DFT results

With DFT (PBEsol), we obtain for barium iron niobate (P4/mmm, no. 123) a mean density of states in a window of roughly ±0.2 eV centred on E_F of 0.256 states/eV per atom, a spin polarisation near the Fermi level of -45.25 % and a highest spin magnetic moment among all atomic sites of 3.369 μ_B.
Calculations on Li₂TlIn (F4̄3m, no. 216) with DFT (LDA) yield a mean density of states in a window of roughly ±0.2 eV centred on E_F of 0.247 states/eV per atom and a ⟨v_F⟩ of 7.325 10⁵ m/s.
Calculations on Cd₆Se₅Te (Cm, no. 8) (-0.8% equibiaxial strain in (100)) with DFT (PBEsol) yield an average electron effective mass of 0.07 m0.
Calculations on ZrSnS₄ (Cmmm, no. 65) with DFT (PBEsol) yield a mean density of states in a window of roughly ±0.2 eV centred on E_F of 0.089 states/eV per atom.
Calculations on Pt₂HgTe₃ (P3̄m1, no. 164) with DFT (LDA) yield a calculated energy band gap of 0.00 eV.
Calculations on PdAu₂In₃ (R3m, no. 160) (at p = 2 GPa) with DFT (r2SCAN) yield an average volume per atom of 21.7 A^3/atom.
With GW (G0W0@PBE), we obtain for InGa₂N₃ (I4̄m2, no. 119) (+2% biaxial strain parallel to (001), zero out-of-plane strain) a calculated direct gap E_g,dir of 1.166 eV.
Calculations on PdPtF₆ (R3̄, no. 148) with DFT (PBE) yield an elastic stiffness constant C33 of 67.23 GPa and an elastic stiffness constant C44 of 4.54 GPa.
Calculations on Mn₃PtO (P4̄m2, no. 115) (-0.8% axial strain in the [110] direction) with DFT (PBEsol) yield a magnetization M of 0.01 μB per atom.
With GFN1-xTB (tight binding), we obtain for Ga₄NP₃ (P4̄m2, no. 115) (shear strain of +6.75% between the [100] and [001] directions) (remark: without LO-TO splitting) an ω_max(Γ) of 390 cm⁻¹.
Calculations on β-Zn2V2O7 (C2/m) (+3% biaxial strain in the (010) plane) with AM05+U yield an average electron effective mass of 1.30 m0.
With DFT (LDA), we obtain for Ag₃Cu₂NiSn₂ (Pmm2, no. 25) an average volume per atom of 15.5 A^3/atom.
With SevenNet-0 (machine-learned potential), we obtain for VTaSi₄ (C2/m, no. 12) a bulk elastic modulus of 183 GPa.
With MACE-MPA-0 (machine-learned potential), we obtain for B₂NSb (P6̄m2, no. 187) (remark: doubtful: it includes the strain energy of another functional's geometry) a formation energy from the elements of 1.67 eV atom⁻¹.
Calculations on wurtzite indium antimonide (+3.6% equibiaxial strain in (112̄0)) with PET-OMAD-S+D3(BJ) (machine-learned potential) yield an average volume per atom of 34.7 A^3/atom. When unstrained InSb (F-43m) is measured, the volume is 33.85 Å³/atom (diffraction).
With PBE+D3(BJ), we obtain for NaH (Fm-3m) (-1.2% uniaxial strain along [001]) (remark: without LO-TO splitting) an ω_max(Γ) of 610 cm⁻¹. In experiments on unstrained NaH (Fm-3m), the highest zone-centre phonon is 500.3 cm⁻¹ (powder, zone-centre TO phonon).